Computed values

## Rb2AgVS4 (space group #70)
vdW-DF-cx results
calculated minimum direct band gap: 1.48 eV

## TaCl3 (space group C2/m)
SCAN results
net spin moment: 0.0 Bohr magnetons per atom

## chalcopyrite ZnGeAs2 (space group #122), r²SCAN-relaxed geometry
GLLB-SC results
calculated band gap: 0.5 eV
experiment: band gap 1.15 eV

## GdScO3 (space group #62)
PBE0 results
calculated band gap: 7.0 eV

## EuCdGeSe4 (space group #40)
LDA results
remark: in its own antiferromagnetic order
net spin moment: 0.0 Bohr magnetons per atom

## alpha-BiB3O6
vdW-DF-cx results
C33: 125 GPa
C44: 16.6 GPa
C66: 71.0 GPa

## CePO4 (space group #14)
PBEsol results
shear modulus (isotropic average): 53.3 GPa
isotropic modulus of elasticity E: 139 GPa
orientation-averaged Poisson's ratio: 0.300
C11: 253 GPa
C12: 72.1 GPa
C13: 71.1 GPa
experiment: shear modulus 58 GPa (polycrystal), Young's modulus 150 GPa (polycrystal)

## monoclinic GaTe (space group C2/m)
HSE06 results
formation energy per atom: -0.5 eV atom⁻¹
experiment: formation enthalpy -78 kJ/mol (298 K, calorimetry)

## inverse spinel Fe2TiO4 (space group #74)
PBEsol results
mean atomic volume: 10 Å³/atom
experiment: Fe2TiO4 (Fd-3m): volume 11.14 Å³/atom (diffraction)

## delafossite CuCrO2
revPBE+D3 results
spin magnetic moment of Cr: 2.30 Bohr magnetons
experiment: ordered moment 2.8 μB (single crystal, for Cr, 5 K, neutron diffraction)

## B1 CrN
r²SCAN+D4 results
lattice constant a: 4.129 Å
experiment: a = 4.14 Å (X-ray diffraction)

## α-K2Hg3Sn2S8
r²SCAN+rVV10 results
atomization energy per atom: 3.03 eV atom⁻¹